DFT results

When Ag2FeCuP2O8 (P-4) is calculated with GGA-PBEsol, the V/N is 13 Å3/atom.
We ran SevenNet-l3i5 (machine-learned potential) on yttrium bromide (YBr3) (Pmmn) and found that its V/N is 40 Å3/atom.
When Rb2PbBr4 (C2/m) is calculated with HSE, the V/N is 39 Å3/atom.
When CrFe5Ga2 (I4/mmm) is calculated with GGA-PBEsol, the V/N is 11 Å3/atom.
When Ca4Mn4P4CN3 (I4mm) is calculated with GGA-PBEsol, the V/N is 14 Å3/atom.
We ran r²SCAN on Pb4SnSTe4 (I4/mmm) (-0.8% uniaxial strain along [001]) and found that its V/N is 33 Å3/atom.
When Sr2ZrPbO6 (Pmma) is calculated with r²SCAN, the V/N is 14 Å3/atom.
When Sr2CdPBi (P4/mmm) is calculated with AM05, the V/N is 33 Å3/atom.
When Sc5YN6 (P4/mmm) is calculated with GGA-PBEsol, the V/N is 12 Å3/atom.
We ran HSE on cobalt diselenide (CoSe2) (C2/m) and found that its V/N is 17 Å3/atom. As measured, CoSe2 (Pa-3) has a volume of 16.76 Å³/atom (diffraction).
When C2Cl4N3P (Cmcm) (+0.5% biaxial strain in the (001) plane) is calculated with r2SCAN+D3(BJ), the V/N is 20 Å3/atom.
When C16H24B2P2 (P-1) (at 0.5 GPa) is calculated with rVV10, the V/N is 9 Å3/atom. Measurements on C16H24B2P2 (P-1) at ambient pressure find a volume of 9.55 Å³/atom (99 K, diffraction).
When scheelite-type KTcO4 (I41/a) (+1.6% biaxial strain in the (001) plane) is calculated with PET-OMat-S (machine-learned potential), the V/N is 18 Å3/atom. As measured, unstrained KTcO4 (I41/a) has a volume of 16.99 Å³/atom (diffraction).
We ran PET-OMat-S (machine-learned potential) on Zr5N4 (R-3m) and found that its V/N is 14 Å3/atom.
When ZnHfF6 (P-31c) is calculated with OFR2, the V/N is 13 Å3/atom.
We ran r²SCAN on Sc3CoAg2 (Cmmm) (+2.4% biaxial strain in the (001) plane) and found that its V/N is 19 Å3/atom.
When AuRhGeS4 (Imma) is calculated with r²SCAN, the V/N is 19 Å3/atom.
We ran LDA on RbKLiP (P63mc) (remark: doubtful: it relaxed to a cell whose proportions differ from the given one's by over 8%) and found that its V/N is 27 Å3/atom.
We ran PET-OMat-S (machine-learned potential) on Sn4NO (I41md) and found that its V/N is 24 Å3/atom.
When WNi8 (I4/mmm) (+1.2% uniaxial strain along [100]) is calculated with r²SCAN, the V/N is 11 Å3/atom.
When Ta2VFe3 (R-3m) (spins parallel) is calculated with r²SCAN (remark: doubtful), the V/N is 14 Å3/atom.
When C8H32B6CrO2 (P21/c) (at 4.5 GPa) is calculated with r2SCAN+rVV10 (remark: not the ground state; doubtful: the run may have ended in a false, metastable or unconverged electronic or spin state), the V/N is 7 Å3/atom. Experiment gives C8H32B6CrO2 (P21/c) at ambient pressure a volume of 8.84 Å³/atom (193 K, diffraction).
When KBa2O6Br (Fm-3m) is calculated with LDA, the V/N is 14 Å3/atom.
When KLaSn2O6 (P4/mmm) is calculated with r²SCAN, the V/N is 13 Å3/atom.